Calculated properties

[isotropic Eliashberg theory in r2SCAN] C40 Ge₂Nb: superconducting transition temperature from isotropic Eliashberg theory = 7.1 K [measured: superconducting temperature = 2 K (roughly, by heat capacity, on a single crystal)]
[r²SCAN] Al₂Mo₂Nb₂ReV in C2: ΔHf = -0.30 eV/atom
[r2SCAN+U] BaBi₂Co₂O₈ in R-3: maximum local magnetic moment = 2.60 μ_B, magnetization = 0.00 T, energy gain of the FM state over the most stable alternative spin configuration = -14 meV per magnetic atom
[Boltzmann equation in PET-MAD, on a structure that the potential relaxed and DFT didn't] Ge2Si4As in P-3m1, temperature: 300: κC/(κP + κC) at 300 K (phonon BTE, ML potential) = 0.40 %, relative contribution of four-phonon processes to the scattering of heat-carrying modes at 300 K, from the Boltzmann transport equation with a machine-learned potential = 6.1 %, phonon mean free path at 50% cumulative lattice thermal conductivity at 300 K (BTE, machine-learning potential) = 96.2 nm, κL along a at 300 K (MLIP, BTE) = 43.04 W/m·K, phononic thermal conductivity κph parallel to the crystallographic b axis at 300 K from the BTE with a machine learning potential (MLP) = 43.04 W/m·K, c-axis phonon thermal conductivity κph at T = 300 K (Boltzmann transport equation, MLFF) = 2.71 W/m·K
[r²SCAN] Cu₃Fe₃Ni₂ in P4/mmm: rigidity modulus = 76 GPa, Young's modulus = 200 GPa
[HSE06+D3] MgGe4S2 in P-3m1: ΔHf = -0.56 eV/atom
[r2SCAN+rVV10] Cs4BeBi2 in R-3m: net magnetization = 0.00 μ_B/atom
[r²SCAN] Sc3B4S in P-6m2: rigidity modulus = 155 GPa, Young's modulus = 356 GPa